crystal & symmetry & case & functional & remark & maximum zone-center phonon frequency (no LO-TO splitting) [cm^-1] & lab value \\
\hline
Al₃B₂As₅ & R3m, No. 160 & - & DFT-PBEsol & without LO-TO splitting & 654 & - \\
HfMoGe & Pnma, No. 62 & +1.5% uniaxial strain along [010] & DFT-r2SCAN & without LO-TO splitting & 307 & - \\
Ba₂IrZnO₆ & Fm3̄m, No. 225 & at 6 GPa & DFT-HSE06 & not the ground state; without LO-TO splitting & 805 & - \\
Ti2As & I4/mmm & - & DFT-r2SCAN & without LO-TO splitting & 382 & - \\
LiBeP & R3̄m, No. 166 & - & DFT-PBEsol & without LO-TO splitting & 539 & - \\
CoNi₅ & P4/mmm, No. 123 & -1.6% uniaxial strain along [110] & MACE-MPA-0 (machine-learned potential) & without LO-TO splitting & 265 & - \\
CsKAsH & P3m1 & - & DFT-HSE06 & without LO-TO splitting & 1978 & - \\
In₆AlSb₇ & I4̄m2, No. 119 & - & DFT-r2SCAN & without LO-TO splitting & 304 & - \\
2H-TaS₂ & P6₃/mmc, No. 194 & -1.5% uniaxial strain along [1-100] & HSE06+D3(BJ) & without LO-TO splitting & 423 & unstrained TaS2 (2H, P63/mmc): highest zone-centre phonon = 400 cm⁻¹ (Raman spectroscopy) \\
rock-salt TaC & Fm-3m & -1.5% uniaxial strain along [111] & DFT-PBEsol & without LO-TO splitting & 571 & - \\
Nb4Rh & R-3m & - & MACE-MPA-0 (machine-learned potential) & without LO-TO splitting & 213 & - \\
TiSi₃C₄ & P3m1, No. 156 & - & DFT-r2SCAN & without LO-TO splitting & 875 & - \\
LaCuAu₂ & I4/mmm, No. 139 & - & DFT-PBEsol & without LO-TO splitting & 138 & - \\
Sc₄PdNi₂Cu & R3̄m, No. 166 & +3% shear strain between [0001] and [1-100] & DFT-PBEsol & without LO-TO splitting & 267 & - \\
K₂AlO₂F & P3̄m1, No. 164 & - & DFT-PBEsol & without LO-TO splitting & 654 & - \\
ZnBiI & Cmcm & +1.6% uniaxial strain along [001] & rVV10 & without LO-TO splitting & 176 & - \\